DFT results

We ran PBEsol+D3(BJ) on AgAlSe₂O₈ (C2/m) and found that its calculated electronic band gap is 2.0 eV.

When the Ta-Nb-Pd compound TaNbPd₄ (Cmmm) (under biaxial strain of +1% in the (001) plane) is calculated with hybrid DFT (HSE06), the calculated electronic band gap is 0.0 eV.

When the cadmium zinc sulfide Cd₄ZnS₅ (I-4m2) (under biaxial strain of -1.6% in the (001) plane) is calculated with hybrid DFT (HSE06), the calculated electronic band gap is 2.2 eV.

When Ga₄NP₂As (P3m1) is calculated with sX-LDA, the calculated electronic band gap is 0.0 eV.

When titanium(III) sulfide (R-3) (under uniaxial strain of -1.5% in the [11-20] direction) is calculated with hybrid DFT (HSE06), the calculated electronic band gap is 0.0 eV.

We ran hybrid DFT (HSE06) on Pb2MgSn2Se5 (R-3m) (on the lattice of Pb2MgSn2S5) and found that its calculated electronic band gap is 0.0 eV.

When BaSrPb2S4 (P2/m) is calculated with hybrid DFT (HSE06), the calculated electronic band gap is 2.4 eV.

When tantalum pentoxide (I4/mmm) is calculated with HSE06@PBE, the calculated electronic band gap is 3.5 eV. In the lab, Ta2O5 (phase not stated) shows a band gap of 4.0 eV (n-type).

When C₅H₅BrClN (Pca2₁) is calculated with HSE06+D3(BJ), the calculated electronic band gap is 4.1 eV.

When the U-Sn compound USn₃ (Pm-3m) is calculated with HSE12s (remark: not the ground state), the calculated electronic band gap is 0.0 eV. As measured, it has a band gap of 0 eV (a metal, no gap).

When β-quartz-type aluminum phosphate is calculated with HSE06@PBE, the calculated electronic band gap is 7.5 eV. In the lab, AlPO4 (phase not stated) shows an optical gap of 8.1 eV.

When CdClI (P2₁/m) (under uniaxial strain of +3.6% in the [001] direction) is calculated with GLLB-SC, the calculated electronic band gap is 3.7 eV.

When monoclinic tetrathiafulvalene (C₆H₄S₄) is calculated with DD-r2SCANH, the calculated electronic band gap is 3.1 eV.

When the Au-Zn-Al compound Au₈Zn₂Al (C2/m) is calculated with hybrid DFT (HSE06), the calculated electronic band gap is 0.0 eV.

We ran MVS on the Ti-Ir-Cu compound Ti₃Ir₂Cu (P-3m1) and found that its calculated electronic band gap is 0.0 eV.

When the zinc indium nitride ZnInN (P4/nmm) is calculated with rev-vdW-DF2, the calculated electronic band gap is 0.0 eV.

We ran v2-sregTM on the barium silver antimonide BaAg₄Sb₂ (R-3m) and found that its calculated electronic band gap is 0.0 eV.

When the Sc-Au-Li-Al compound ScAuLiAl (F-43m) is calculated with DFT (r2SCAN), the calculated electronic band gap is 0.5 eV.

We ran DD-PBE0 on the tantalum niobium oxide Ta₃NbO₁₀ (Cm) (pressurized to 8 GPa) (remark: doubtful: the cell's symmetry or starting geometry may have kept it from a lower structure) and found that its calculated electronic band gap is 4.1 eV.

We ran DD-PBE0 on C₂H₅N₇O₄ (P2₁/c) and found that its calculated electronic band gap is 4.7 eV.

When the Mn-Pt compound MnPt₇ (I4/mmm) is calculated with N12, the calculated electronic band gap is 0.0 eV.

We ran hybrid DFT (HSE06) on the nickel aluminum silicide Ni₁₂AlSi₃ (P4/mmm) (under uniaxial strain of +4.5% in the [001] direction) and found that its calculated electronic band gap is 0.0 eV.

We ran BLYP on LaCrCl₂F₄ (I4/mmm) (ferromagnetic) and found that its calculated electronic band gap is 1.6 eV.

We ran PBEsol+DMFT on Fe2CdSi (P4/mmm) and found that its calculated electronic band gap is 0.0 eV.

We ran DFT-PBEsol on the cesium iridium fluoride CsIrF₆ (R-3m) (under uniaxial strain of -0.75% in the [0001] direction) and found that its calculated electronic band gap is 0.0 eV.

We ran hybrid DFT (HSE06) on the cobalt palladium zinc oxide CoPdZnO₄ (Imma) and found that its calculated electronic band gap is 0.0 eV.

We ran HSE06+D3 on Sn₂PtS₃Se₃ (P3m1) (under biaxial strain of +0.8% in the (0001) plane) and found that its calculated electronic band gap is 0.9 eV.

When barium hexafluorostannate (Fm-3m) (under biaxial strain of -0.8% in the (111) plane) is calculated with evGW@r2SCAN, the calculated electronic band gap is 11.9 eV.

We ran DD-RSH-CAM on Lu₆TeO₁₂ (R-3) and found that its calculated electronic band gap is 5.9 eV.

When rhombohedral ScCuO₂ (under biaxial strain of +1.5% in the (0001) plane) is calculated with QSGW, the calculated electronic band gap is 4.9 eV. In the lab, unstrained ScCuO2 (3-layer polytype, R-3m) shows an optical gap of 3.88 eV (powder, UV-vis absorption spectra).

We ran hybrid DFT (HSE06) on the palladium silver telluride Pd₅Ag₂Te (I4mm) (under uniaxial strain of -1.2% in the [001] direction) and found that its calculated electronic band gap is 0.0 eV.

When the Ag-Ni-Al compound Ag₂NiAl₄ (R-3m) is calculated with WC, the calculated electronic band gap is 0.0 eV.